At the DFT-PBE level, Cu2 S4 Sn1 Tl2 (Ibam) shows a formation energy of -0.3 eV per atom. At the B3LYP level, In3 La1 (Pm-3m) shows a volume of 29 Å³ per atom. In the lab, ZnSb2O6 (P42/mnm) shows a band gap of 3.31 eV (single crystal, 295 K, UV-vis absorption edge). At the DFT-HSE06 level, ZnSb2O6 (P42/mnm) (on the r2SCAN structure) shows a theoretical least direct gap of 2.77 eV. At the r²SCANh level, NbFeSb (F-43m) shows a spin moment of Nb of 0.00 μB and a spin moment of Fe of 0.00 μB. At the revPBE+D3 level, C14 TiCr$_{2}$ (P6$_{3}$/mmc) shows an isotropic shear modulus of 81.0 GPa, an isotropic Young's modulus of 216 GPa, an isotropic Poisson's ratio of 0.333, an elastic constant C11 of 348 GPa, an elastic constant C12 of 150 GPa and an elastic constant C13 of 156 GPa. Measurements on AgBr (Fm-3m) find a refractive index of 2.253 (bromargyrite (halite type), at 589 nm). At the r²SCAN0 level, rock-salt AgBr (Fm-3m) (remark: of the electrons alone, at long wavelengths) shows a refractive index of 2.12 and a birefringence of 0.000. In experiments on RuO2 (Pa-3), the bulk modulus is 399 GPa (cubic Pa-3). At the PBE+D3 level, pyrite-type ruthenium dioxide shows a bulk modulus of 291 GPa. Measurements on B1 Fe14 Y2 (P42/mnm) find a = 8.76, c = 12.03 Å. According to PBE+D3, B1 Fe14 Y2 (P4$_{2}$/mnm) has a lattice constant a of 8.625 Å and a lattice constant c of 11.779 Å. At the vdW-DF-cx level, As1 Se2 Tl1 (P2$_{1}$/c) shows a lattice constant a of 6.187 Å, a lattice constant b of 23.423 Å, a lattice constant c of 12.285 Å and a cell angle β of 107.81 degrees. In the lab, Mg3Sb2 (P-3m1) shows a formation enthalpy of -71.7 kcal/mol (298 K). At the optB86b-vdW level, trigonal magnesium antimonide shows a formation energy of -0.4 eV per atom. In experiments on Eu (bcc, Im-3m), the shear modulus is 7.8 GPa (300 K), the Young's modulus is 18.2 GPa and the Poisson's ratio is 0.152. According to PBE+D3, Eu (europium) (Im-3m) has an isotropic shear modulus of 9.52 GPa, an isotropic Young's modulus of 23.7 GPa, an isotropic Poisson's ratio of 0.246, an elastic constant C11 of 19.5 GPa, an elastic constant C12 of 13.7 GPa and an elastic constant C13 of 13.7 GPa. Experimentally, TiPd (Pm-3m) has a volume of 16.08 Å³/atom (diffraction). According to vdW-DF2, B19 TiPd (Pmma) has a volume of 17 Å³ per atom. In experiments on WSi2 (I4/mmm), the volume is 13.48 Å³/atom (diffraction). According to LAK, tetragonal tungsten disilicide has a volume of 14 Å³ per atom. As measured, Ag5 Cs1 Te3 (P42/mnm) has a = 14.67, c = 4.6 Å. At the DFT-PBEsol level, Ag5 Cs1 Te3 (P4$_{2}$/mnm) shows a lattice constant a of 14.485 Å and a lattice constant c of 4.494 Å. At the BLYP level, Ge3 Zr5 (P6$_{3}$/mcm) shows a volume of 21 Å³ per atom. Experiment gives CuInTe2 (I-42d) a longitudinal speed of sound of 3.52 km/s (at room temperature, by ultrasonic pulse-echo, on a polycrystal), a transverse speed of sound of 1.853 km/s (polycrystal, 295 K, ultrasonic pulse-echo) and a Debye temperature of 195 K (chalcopyrite). According to SCAN, chalcopyrite copper indium telluride has a longitudinal speed of sound of 3.61 km/s, a transverse speed of sound of 1.92 km/s and a Debye temperature of 204 K. According to revTPSS, inverse spinel magnesium indium sulfide (Imma) has a lattice constant a of 7.672 Å, a lattice constant b of 7.596 Å and a lattice constant c of 10.736 Å. When ZnS (F-43m) is measured, the band gap is 3.7 eV (zinc blende). At the PBE0 level, zinc blende ZnS shows a theoretical band gap of 4.0 eV. When Mn1 O4 Pb2 (P-421c) is measured, a = 12.773, c = 5.142 Å (diffraction). According to DFT-r2SCAN, Mn1 O4 Pb2 (P-42$_{1}$c) has a lattice constant a of 12.896 Å and a lattice constant c of 5.134 Å. Experimentally, Al2O3 (R-3c) has a longitudinal speed of sound of 10.845 km/s (corundum, polycrystal, 298 K, ultrasonic interferometry), a transverse speed of sound of 6.43 km/s (α, isotropic average) and a Debye temperature of 1035 K (α-Al2O3, 298 K, from elastic constants, Hill average of single-crystal constants, resonance). According to optB88-vdW, α-alumina has a longitudinal speed of sound of 10.7 km/s, a transverse speed of sound of 6.25 km/s and a Debye temperature of 1002 K. As measured, PbS (Fm-3m) has a shear modulus of 34.3 GPa (treated as isotropic solid), a Young's modulus of 68.95 GPa (polycrystal, PECS sintered, resonant ultrasound spectroscopy), a Poisson's ratio of 0.27 (polycrystal), a C11 of 127 GPa (galena, single crystal, 298 K) and a C12 of 29.8 GPa (cubic). According to vdW-DF3-opt2, galena (PbS) (Fm-3m) has an isotropic shear modulus of 32.0 GPa, an isotropic Young's modulus of 80.9 GPa, an isotropic Poisson's ratio of 0.266, an elastic constant C11 of 143 GPa, an elastic constant C12 of 14.9 GPa and an elastic constant C13 of 14.9 GPa. According to r²SCAN+rVV10, Ga1 Hf1 Ni2 (Fm-3m) has a cohesive energy of 5.45 eV per atom. In experiments on Zr3N4 (I-43d), the band gap is 1.6 eV (cubic (c-Zr3N4)). According to B3LYP, c-zirconium(IV) nitride (I-43d) (on the r2SCAN structure) has a theoretical band gap of 2.0 eV. At the DFT-PBEsol level, diaspore (aluminum oxyhydroxide) (Pnma) shows a theoretical band gap of 5.9 eV. According to B3LYP, Tb$_{3}$Fe$_{5}$O$_{12}$ (terbium iron garnet) (Ia-3d) (remark: 4f levels left out) has a theoretical least direct gap of 3.46 eV. According to DFT-r2SCAN, Cu1 La3 O2 S3 (Pnma) has a formation energy of -2.7 eV per atom. According to DFT-r2SCAN, stibnite antimony trisulfide (Pnma) has an elastic constant C33 of 32.3 GPa, an elastic constant C44 of 26.4 GPa and an elastic constant C66 of 6.3 GPa. Experimentally, Au1 Sc1 (Pm-3m) has a volume of 19.14 Å³/atom (diffraction). According to revPBE+D3, Au1 Sc1 (Pm-3m) has a volume of 19 Å³ per atom. According to r²SCAN+rVV10, Nb1 O6 Sr2 Yb1 (P2$_{1}$/c) has a magnetic moment of 0.1 μB per atom. In the lab, EuMnO3 (Pnma) shows a = 5.866, b = 7.448, c = 5.34 Å (diffraction, on the paper's own axes). According to DFT-PBE, EuMnO3 (Pnma) has a lattice constant a of 5.462 Å, a lattice constant b of 7.672 Å and a lattice constant c of 5.425 Å. At the DFT-r2SCAN level, LuNiSi3 (Cmmm) shows a lattice constant a of 3.886 Å, a lattice constant b of 20.737 Å and a lattice constant c of 3.885 Å. At the rVV10 level, brownmillerite dicalcium ferrite shows a bulk modulus of 124 GPa.